Computed values

Task: estimate the r2SCAN+rVV10 result for Br6 Pd1 Tc1 (R3).
Answer: calculated band gap 0.8 eV

Task: estimate the r²SCAN result for Co1 N4 Zr4 (P3m1).
Answer: density 7.10 g/cm³, cohesive energy 6.64 eV/atom and states at Fermi level 0.43 per eV per atom

Task: estimate the r²SCAN result for Li5 Mn6 N6 (C222).
Answer: volume 11 Å³/atom

Task: estimate the r²SCAN result for KFe4Sb12 skutterudite.
Answer: density 7.23 g/cm³, energy above competing phases 38 meV/atom, cohesive energy 2.98 eV/atom and states at Fermi level 0.36 per eV per atom

Task: estimate the HSE result for Ge1 Na1 P1 (P63mc).
Answer: calculated least direct gap 1.98 eV

Task: estimate the r2SCAN linear response result for Fe1 Rb1 Te2 (C2/m).
Answer: Curie-Weiss temperature by linear response -1751 K

Task: estimate the GGA-PBE result for Co1 Hf1 Ta1 (Fddd).
Answer: volume 17 Å³/atom

Q: What does GGA-PBE give for Heusler LuPd2In?
A: The magnetic moment is 0.0 μB/atom.

Task: estimate the r2SCANh result for Ag2 F5 (C2/m).
Answer: largest atomic moment 0.51 μB and magnetisation 0.00 T

In the lab, TiN (Fm-3m) shows a volume of 9.49 Å³/atom (diffraction).
Task: estimate the r²SCAN result for rock-salt TiN (Fm-3m).
Answer: volume 9 Å³/atom

Task: estimate the GGA-PBEsol result for Lu1 O3 Y1 (Cm) (compare: mixture).
Answer: volume in PBEsol 13.10 Å³ per atom and formation energy in PBEsol -3.606 eV per atom

Task: estimate the r²SCAN result for Au2 Gd1 (I4/mmm).
Answer: volume 21 Å³/atom